First-principles data

1. Ba2AgCu [No. 160], ε_biax = -3% in the (11-20) plane: DFT-PBEsol (remark: without LO-TO splitting) top zone-centre optical mode 163 cm^-1
2. NaLiSO4 [No. 82]: DFT-HSE06 volume 13.7 Å^3/atom [experiment: NaLiSO4 (P31c): volume = 11.83 Å³/atom (296 K, diffraction)]
3. monoclinic InVO4 [No. 12]: DFT-PBEsol volume 13.8 Å^3/atom [experiment: InVO4 (Cmcm): volume = 13.53 Å³/atom (diffraction)]
4. SrZrBi2O8 [No. 12]: r2SCAN+D3(BJ)-ATM (remark: without LO-TO splitting) top zone-centre optical mode 719 cm^-1
5. SrAg2Ge2 [No. 139]: DFT-HSE06 DOS within ~0.2 eV of E_F 0.270 states/eV per atom
6. Sn2SSe3 [C2/m]: rVV10 ΔE_f -0.35 eV per atom
7. Au3SnSb2 [I4/mmm]: DFT-PBEsol DOS within ~0.2 eV of E_F 0.430 states/eV per atom
8. InGe2Te3 [P-3m1]: DFT-PBEsol elastic stiffness c33 76.02 GPa, elastic stiffness c44 37.35 GPa, Drude plasma energy ħω_p averaged over directions 4.352 eV, ħω_p,ab 4.197 eV, c-axis Drude plasma frequency 4.647 eV, mean ρ_0 × λ over crystal directions 20.25 10⁻¹⁶ Ω m²
9. Al3GaAs2Sb2 [No. 5]: DFT-PBEsol bulk modulus B_0 62 GPa
10. MgLaNi2Ga2 [No. 164]: PET-OMat-S (machine-learned potential) volume 18.3 Å^3/atom
11. Hf3SnS8 [P2]: DFT-PBEsol computed E_g 0.15 eV
12. Cu3Co4Ge2 [P-3m1]: DFT-r2SCAN computed E_g 0.00 eV
13. CaZrPd2 [No. 123]: DFT-PBEsol ΔE_f -0.67 eV per atom
14. LiH2N [No. 113]: SevenNet-l3i5+D3(BJ) (machine-learned potential) minimum optical phonon frequency ω_min at the Γ point (imaginary modes negative) 204.3 cm^-1
15. Kr [No. 194], external pressure of 1 GPa: rVV10 volume 37.4 Å^3/atom
16. Rb3WO3F3 [R3], +3% shear strain between [1-100] and [11-20]: DFT-PBEsol minimum optical phonon frequency ω_min at the Γ point (imaginary modes negative) 47.61 cm^-1, average ε_∞ 2.538, n_avg (long-wavelength limit, mean over directions) 1.593
17. Hf3ZrGe4Sb4 [No. 107]: DFT-r2SCAN volume 20.8 Å^3/atom
18. Mg3Hf5ZrIn3 [No. 2]: vdW-DF3-opt1 (remark: doubtful: it includes the strain energy of another functional's geometry) ΔE_f -0.10 eV per atom
19. HfMgB4 [P6/mmm], 2 + 2 superlattice: DFT-r2SCAN basal-plane ρ_e-ph at 300 K 6.567 μΩ cm, ρ_ph(300 K) along c 26.80 μΩ cm, λ_ep 0.411, average distance an electron travels between collisions at 300 K 29.13 nm
20. RbZnP [No. 194], lattice fixed to that of KZnP: DFT-PBEsol computed direct gap E_g,dir 1.131 eV
21. POFCl2 [No. 14], external pressure of 2 GPa: rVV10 minimum optical phonon frequency ω_min at the Γ point (imaginary modes negative) 33.16 cm^-1
22. VPd [No. 51], uniaxially strained by +1.5% along [100], zero transverse strain: DFT-r2SCAN (remark: without LO-TO splitting) top zone-centre optical mode 224 cm^-1
23. Mg2SnSiN4 [I-42m], at 5 GPa: DFT-r2SCAN volume 11.7 Å^3/atom
24. Ba2La2NaAgS6 [No. 38]: DFT-r2SCAN ΔE_f -2.04 eV per atom